Computed values

YMgCo4 (space group F-43m) / DFT-r2SCAN / ΔEf: -0.07 eV per atom
Hg₂CdO₂(SeO₄) (space group P-1) / DFT-r2SCAN / ΔEf: -0.78 eV per atom
Cu2MnAl-type Ti₂MnAl / DFT-r2SCAN / ΔEf: -0.25 eV per atom
Bi₂MgTe₄ (bismuth magnesium telluride) (space group P3m1) / r2SCAN+rVV10 / ΔEf: -0.42 eV per atom
Sr2AuGaSi2 (space group Imm2) / DFT-PBE / ΔEf: -0.58 eV per atom
potassium lutetium sulfide (space group P6₃/mmc) / DFT-r2SCAN / ΔEf: -2.13 eV per atom
Li₃Si (lithium silicide) (space group Cmmm) / DFT-PBE / ΔEf: -0.22 eV per atom
intermetallic PrMg₂PdPb (space group I4/mmm) / DFT-r2SCAN / ΔEf: -0.65 eV per atom
K₂NbH₆ (potassium niobium hydride) (space group P-62m) / DFT-r2SCAN / ΔEf: -0.23 eV per atom
intermetallic Fe₄CoNi₂Ir (space group P4/mmm) / DFT-r2SCAN / ΔEf: -0.09 eV per atom
Mg(BF₄)I (space group C2/c) / DFT-r2SCAN / ΔEf: -2.79 eV per atom
Eu₂Rh₂Ge (europium rhodium germanide) (space group Immm) / DFT-PBE / ΔEf: -0.67 eV per atom
intermetallic Y₂Bi (space group I4/mmm) / DFT-r2SCAN / ΔEf: -0.74 eV per atom
potassium monofluorocarbonate (space group Cm) / PBE0 / ΔEf: -1.90 eV per atom
TaReS₂I₂ (space group Imm2) / r2SCAN+rVV10 / ΔEf: -0.64 eV per atom
CaPt₃S₄ (calcium platinum sulfide) (space group Pm-3n) / DFT-r2SCAN / ΔEf: -0.95 eV per atom
Fe₃VO₇ (iron vanadium oxide) (space group R3m) / r2SCAN+U / ΔEf: -1.88 eV per atom
intermetallic NbAg (space group P4/nmm) / DFT-r2SCAN / ΔEf: 0.26 eV per atom
intermetallic Sc₂Co (space group I4/mcm) / DFT-r2SCAN / ΔEf: -0.13 eV per atom [expt.: formation enthalpy -80.2 kJ/mol (give or take 0.02, by direct synthesis calorimetry)]
intermetallic CeIr₃Al₂ (space group P6/mmm) / DFT-PBE / ΔEf: -0.81 eV per atom
NaLiTe (sodium lithium telluride) (space group Pnma) / DFT-PBE / ΔEf: -1.00 eV per atom
Ba₅(S₃)(HF₂)₂F₆ (space group P1) / r2SCAN+rVV10 / ΔEf: -3.14 eV per atom
BiSb (space group R3m) / r2SCAN+D4 / ΔEf: -0.01 eV per atom
LiAgS (lithium silver sulfide) (space group P4₂/ncm) / DFT-r2SCAN / ΔEf: -0.83 eV per atom